HSE06+D3 gives α-SnSe (Pnma) a calculated minimum vertical gap between the valence and conduction bands of 0.90 eV. When it is measured, the smallest direct gap is 1.07 eV (orthorhombic (GeS-type, Pnma), single crystal, 20 K, photoreflectance).